Calculated properties

polar orthorhombic hafnium oxide [No. 29]; r²SCANh; calculated min. direct gap: 6.001 eV; vs experiment: HfO2 (phase not stated): smallest direct gap = 5.9 eV
ordered K₀.₅Li₀.₅HO [No. 115]; PBE0@PBE; calculated min. direct gap: 5.946 eV
Na₄SeSO₈ [No. 22], [100] axis strained uniaxially by -2.4%; optB86b-vdW; calculated min. direct gap: 4.069 eV
ordered Al₀.₂Ga₀.₈As [No. 82]; revTPSS; calculated min. direct gap: 0.962 eV; vs experiment: Al0.2Ga0.8As (alloy, F-43m): band gap = 1.7 eV (film, host layers of quantum well solar cell)
hexagonal La2O2S [P-3m1]; GW (G₀W₀@PBE); calculated min. direct gap: 4.832 eV
ordered PbZr₀.₅Ti₀.₅O₃ [No. 160], biaxial ε_∥ = -1%, (0001) plane; mBJ; calculated min. direct gap: 3.347 eV
ordered W₀.₅Mo₀.₅S₀.₇₅Se₁.₂₅ [No. 6], under biaxial strain of +2.4% in the (001) plane, other dimensions fixed; HSE06@PBE; calculated min. direct gap: 1.657 eV
ruthenium diphosphide [No. 58], same cell size and shape as RuAs₂; DFT-HSE06; calculated min. direct gap: 1.494 eV
rutile titanium dioxide [No. 136], [100] axis strained uniaxially by -1%; GW (G₀W₀@PBE); calculated min. direct gap: 3.275 eV; vs experiment: unstrained TiO2 (rutile, P42/mnm): smallest direct gap = 3.2 eV
rutile germanium dioxide; DFT-HSE06; calculated min. direct gap: 3.075 eV; vs experiment: band gap = 4.6 eV (rutile)
sulfur [No. 154], [11̄00] axis strained uniaxially by -1.5%; GW (G₀W₀@PBE); calculated min. direct gap: 3.169 eV
calcium titanium tin oxide (Ca₃Ti₂SnO₉) [No. 6], same cell size and shape as Pb₃Ti₂SnO₉; PBE0; calculated min. direct gap: 5.358 eV
ZrSiC₂ [No. 160], biaxial ε_∥ = +1.5%, (0001) plane; GW (G₀W₀@PBEsol); calculated min. direct gap: 1.501 eV
Hg4SnGeSe8 [C2], +2.4% uniaxial strain along [010]; HSE06@PBE; calculated min. direct gap: 0.987 eV
calcite calcium carbonate [No. 167], under biaxial strain of +1.6% in the (0001) plane, other dimensions fixed; HSE06@PBE; calculated min. direct gap: 7.401 eV
cubic perovskite lead metastannate; GW (G₀W₀@PBE); calculated min. direct gap: 3.776 eV; vs experiment: PbSnO3 (Fd-3m): band gap = 2.8 eV (powder, UV-vis diffuse reflectance)
ordered Hg₀.₅Mg₀.₅S [No. 156], [0001] axis strained uniaxially by -1%; DFT-PBE; calculated min. direct gap: 0.767 eV
CdSeMoO₆, two-dimensional crystal, both in-plane lattice constants changed by -3%; HSE06@PBE; calculated min. direct gap: 5.029 eV
ordered Mg₀.₂Zn₀.₈O [No. 160], under biaxial strain of +1% in the (0001) plane, other dimensions fixed; DFT-PBEsol; calculated min. direct gap: 0.883 eV; vs experiment: Mg0.2Zn0.8O (alloy, Fm-3m): smallest direct gap = 4.73 eV (film, abstract says band gap)
cubic perovskite yttrium orthoaluminate; PBE0; calculated min. direct gap: 5.785 eV
BiSbSe3, sheet; HSE03; calculated min. direct gap: 1.361 eV
strontium aluminum tin oxide (SrAl₂SnO₆) [No. 121]; PBE+D3; calculated min. direct gap: 1.015 eV
Zn2SSe [P3m1]; WC; calculated min. direct gap: 1.182 eV
cubic barium zirconate, [111] axis strained uniaxially by +2%; DFT (LDA); calculated min. direct gap: 3.181 eV; vs experiment: unstrained BaZrO3 (cubic perovskite, Pm-3m): smallest direct gap = 4.86 eV (UV-visible transmittance)